DFT results

PET-OMat-S (machine-learned potential) gives InGaAl5As7 (Cm, No. 8) (-2% [010] uniaxial strain) a mean atomic volume of 24.1 Å³/atom.
Experiment gives ZrO2 (cubic fluorite, Fm-3m) at ambient pressure a = 5.12 Å. Experiment gives ZrO2 (cubic, Fm-3m) at ambient pressure a density of 5.89 g/cm³ (single crystal). PBE gives cubic ZrO2 (Fm-3m) (at 5 GPa) a lattice constant a of 5.084 angstrom, a theoretical density of 6.230 g cm⁻³, a mean nearest-neighbor separation of 2.201 angstrom, a d_min(O–first shell) of 2.201 angstrom, a maximum first-shell bond length around oxygen of 2.201 angstrom and a ΔV/V0 of -2.011 %.
HSE06@PBE predicts that Y3TlZnP4 (P-43m, No. 215) (at p = 1 GPa) has a computed direct gap Eg,dir of 2.236 eV.
Measurements on LaLuO3 (Pnma) find an optical gap of 5.6 eV (at an unstated temperature, on a single crystal). PBE gives LaLuO3 (R-3c, No. 167) a computed direct gap Eg,dir of 3.931 eV.
PBEsol gives TiSnO4 (F-43m) a mean atomic volume of 26.6 Å³/atom.
PBEsol predicts that GaAlAs2 (Cm) (+0.8% uniaxial strain along [100]) has a mean atomic volume of 23.1 Å³/atom.
PBE predicts that ordered Sn0.25Ge0.625Si0.125 (Pm, No. 6) (+4.5% [100] uniaxial strain) has a strain energy of 13.98 meV/atom and an applied uniaxial stress (σ > 0 for tension) of 3.684 GPa.
PBEsol predicts that RuIr (P-3m1) has a lattice constant a of 2.710 angstrom, a lattice constant c of 8.627 angstrom, a theoretical density of 17.75 g cm⁻³ and a mean nearest-neighbor separation of 2.628 angstrom.
PW91 gives TiTaCN (R3m, No. 160) a near-Fermi-level density of states (DOS, window half-width ≈ 0.2 eV) of 0.344 states/eV per atom and an average Fermi velocity of 6.489 10⁵ m/s.
PBE gives L12 Fe3Ni a near-Fermi-level density of states (DOS, window half-width ≈ 0.2 eV) of 1.360 states/eV per atom, an average Fermi velocity of 2.648 10⁵ m/s, a spin polarization ratio near the Fermi energy of 16.66 % and a largest single-site spin moment (m_max) of 1.852 μB.
r2SCAN predicts that MgCd2S3 (P6_3mc, No. 186) (under biaxial strain of -2% in the (10-10) plane) has a lattice constant c of 19.64 angstrom, a theoretical density of 3.972 g cm⁻³, a mean nearest-neighbor separation of 2.481 angstrom, a d_min(S–first shell) of 2.430 angstrom, a maximum first-shell bond length around sulfur of 2.536 angstrom and a strain along the (10-10) plane normal of 2.253 %.
PBEsol gives Ge2Bi2Te5 (Cm, No. 8) (under biaxial strain of +1% in the (010) plane) a strain energy of 1.345 meV/atom and a mean in-plane normal stress in the tension-positive convention of 0.731 GPa.